Calculated properties

PBEsol run on MoSTe, freestanding sheet finished: lattice constant a = 3.314 Å, ⟨dNN⟩ = 2.506 Å, vertical distance between the top and bottom atoms = 3.366 Å, average distance from S to its 3 nearest neighbors = 2.412 Å
r2SCAN run on wurtzite indium(III) phosphide finished: lattice constant a = 4.168 Å, unit cell dimension c = 6.843 Å, density = 4.704 g/cm³, ⟨dNN⟩ = 2.555 Å, shortest interatomic contact = 2.555 Å; vs experiment: InP (P63mc): a = 4.142, c = 6.801 Å (nanostructure, X-ray diffraction); InP (cubic, F-43m): density 4.81 g/cm³ (300 K)
PBEsol run on Au3CuSn4 (P2/m), Ga substituting for Au (site 1 of 3), 16.7% Ga finished: lattice constant a = 5.365 Å, b lattice parameter = 4.307 Å, unit cell dimension c = 7.472 Å, doped-site bond distance d_avg, averaged over the 8 nearest neighbours = 2.790 Å, change in average atomic volume = 0.362 %
PBE+D3(BJ) run on ReMoS₂Se₂ (Cm) finished: lattice constant a = 12.58 Å, b lattice parameter = 3.175 Å, unit cell dimension c = 5.546 Å, density = 7.620 g/cm³, ⟨dNN⟩ = 2.427 Å, cell angle beta (conventional cell) = 97.05 °
PBEsol run on TiNbCN (I-4m2) finished: lattice constant a = 4.337 Å, unit cell dimension c = 8.703 Å
PBEsol run on Sn₃Mg₂O₈ (C2/m) finished: lattice constant a = 10.04 Å, b lattice parameter = 6.140 Å, unit cell dimension c = 5.367 Å, density = 5.440 g/cm³, ⟨dNN⟩ = 2.043 Å, cell angle beta (conventional cell) = 100.6 °
PBEsol run on GaP (gallium(III) phosphide), (110)-oriented film, thickness ≈ 10 Å finished: lattice constant a = 3.846 Å, b lattice parameter = 5.439 Å, ⟨dNN⟩ = 2.336 Å, vertical distance between the top and bottom atoms = 8.099 Å
PBEsol run on AlCuNi₂ (Pmm2) finished: lattice constant a = 2.605 Å, b lattice parameter = 3.459 Å, unit cell dimension c = 5.026 Å, density = 7.623 g/cm³, ⟨dNN⟩ = 2.470 Å, average distance from Ni to its 12 nearest neighbors = 2.516 Å